Formula	Space group	System	lab value	Theory	Calculated band gap [eV]
CsKS	P4/nmm	-	-	HSEsol	3.15
AgIn5Se8	P-42m, No. 111	-	band gap 1.1 eV (polycrystal, UV-vis absorption edge)	HSE	0.98
CaLaAuZn	F-43m, No. 216	-	-	HSE	0.00
NiBiTe(11-20) surface	P3m1, No. 156	4.0 Å film	-	GGA-PBEsol	0.00
KBiTe2	R-3m	(11-20) surface, 9.0 Å film	-	HSE12	2.24
RbCo3O6	-	(010) surface slab, about 13 Å thick (on the ordered crystal's own axes), with Rh for the outermost Co	-	GGA-PBEsol	0.00
Sr3In4Ge2(010) surface	C2/m, No. 12	6.9 Å film	-	r²SCAN	0.00
Mg5S3TeSe	Imm2	-	-	HSE	1.63